Computed values

* Rb2LiSbCl6 (Fm-3m): r2SCAN bulk modulus B_0 24 GPa
* scandium aluminum fluoride ScAl2F9 (No. 164): r2SCAN average volume per atom 13.1 Å³/atom
* Ag2BeSiTe4 (I-4): r2SCAN formation energy per atom -0.20 eV atom⁻¹
* intermetallic Ti3Zn (No. 221): r2SCAN average volume per atom 16.1 Å³/atom
* KNaCl2 (R-3m): r2SCAN+rVV10 crystallographic density D_x 2.15 g/cc, formation energy with respect to competing phases 18 meV atom⁻¹, E_coh 3.37 eV atom⁻¹; vs measured: Na0.5K0.5Cl (alloy, Fm-3m): density 2.0538 g/cm³ (X-ray density from lattice constant)
* titanium phosphide Ti5P3 (No. 193), (10-12) surface plane: r2SCAN WF 3.88 eV
* intermetallic Tm6Ni2Hg (101) (No. 71), spin-restricted: r2SCAN WF 3.54 eV
* Ni3Rh (P63/mmc): r2SCAN maximum local moment m_max 0.92 μ_B, J_s 0.87 T, modulus of the electron spin polarization P(E_F) 81 %, magnetic energy difference ΔE = E_other − E_FM (lowest-energy other order) 63 meV per magnetic atom
* ScNiSi (Pnma): r2SCAN modulus of rigidity (G) 78 GPa, Young's modulus E 199 GPa
* CaCd2P2 (P-3m1): AFQMC on cohesion (with the RPA's size correction) auxiliary-field QMC cohesive energy E_coh 2.83 eV atom⁻¹, ratio of the correlation contribution to the total cohesive energy 48.2 %
* intermetallic Hf2NbFe8Al (No. 156): r2SCAN bulk modulus B_0 149 GPa
* cobalt (No. 225): r2SCAN maximum local moment m_max 1.95 μ_B, J_s 1.98 T, modulus of the electron spin polarization P(E_F) 59 %, magnetic energy difference ΔE = E_other − E_FM (lowest-energy other order) 267 meV per magnetic atom; vs measured: saturation magnetisation 1.759 T (γ); Co (cubic close-packed (fcc), nanocrystalline, Fm-3m): ordered moment 1.8 μB (film, 21.6 nm, for Co, 300 K, SQUID magnetometry)
* As1 Te3 V3 (No. 176): r2SCAN+rVV10 maximum local moment m_max 1.73 μ_B, J_s 0.00 T, modulus of the electron spin polarization P(E_F) 0.00 %, magnetic energy difference ΔE = E_other − E_FM (lowest-energy other order) -60 meV per magnetic atom
* intermetallic Fe13Pt3 (110) (No. 221): r2SCAN E_surf 2.29 J m-2
* Ba1 O12 Os2 Sr3 Y2 (No. 201): r2SCAN maximum altermagnetic splitting ΔE_max 0.04 eV, average altermagnetic spin splitting 0.007 eV, energy by which the lowest altermagnetic ordering is favored over its best non-AM competitor 11.2 meV per magnetic atom
* Mg3 S1 Se2 (No. 164): HSE06 calculated minimum direct energy gap 3.71 eV
* Ti3O2 (R-3c): r2SCAN crystallographic density D_x 5.25 g/cc, formation energy with respect to competing phases 55 meV atom⁻¹, E_coh 6.21 eV atom⁻¹, electronic DOS g(E_F) 0.25 per eV per atom
* NiMnIn2O6 (P21/c), (010) surface: r2SCAN+U E_surf 1.55 J m-2
* CuZn2AlSe4 (Pmn21): r2SCAN bulk modulus B_0 68 GPa
* orthorhombic MgSiN2 (Pna21): r2SCAN+rVV10 modulus of rigidity (G) 113 GPa, Young's modulus E 283 GPa; vs measured: shear modulus 113 GPa (powder), Young's modulus 281 GPa (ceramic)
* potassium copper arsenide K2CuAs (No. 63): HSE06 calculated minimum direct energy gap 2.02 eV, calculated band-gap energy (incl. SOC) 1.87 eV
* intermetallic CrCoIr2 (No. 25): r2SCAN modulus of rigidity (G) 130 GPa, Young's modulus E 329 GPa
* Zn3BeS4 (R3m): HSE06 average volume per atom 18.6 Å³/atom
* lithium iron titanium oxide Li2FeTiO4 (No. 8): r2SCAN crystallographic density D_x 4.24 g/cc, formation energy with respect to competing phases 61 meV atom⁻¹, E_coh 5.43 eV atom⁻¹